crystal  symmetry  system  method  remark  calculated smallest direct gap [eV]  measured
Hg4S3Se3Zn2  P3m1  -2.25% biaxial strain in (0001), no Poisson relaxation  LAK  doubtful: the gap is so narrow that the bands may be crossed or inverted  0.091  -
3C-SiC  F-43m  -  DFT-HSE06  -  5.722  smallest direct gap 5.8 eV (3C, X5v-X1c critical point transition, assigned with band calculation, reflectivity)
F6MgPb  Fm-3m  -  DD-RSH-CAM  -  9.735  -
indium tantalate (InTaO4)  I41/a  using the BiTaO4 cell parameters  GW (G0W0@HSE06)  -  4.075  -
Sb2Se2Te  R3m  -  rev-vdW-DF2  -  0.313  -
lithium peroxide (LiO)  P-6m2  +3% shear, axes [0001] and [11-20]  DFT-PBEsol  -  2.213  unstrained LiO (P63/mmc): optical gap 3.0 eV (powder, 295 K, UV/Vis diffuse reflectance)
InO8Sc3Zn2  R-3m  using the Zn2Al3InO8 cell parameters  LDA (VWN)  -  3.154  -
Ba3O8Ta2  R-3m  -  DD-RSH-CAM+SOC  -  7.711  -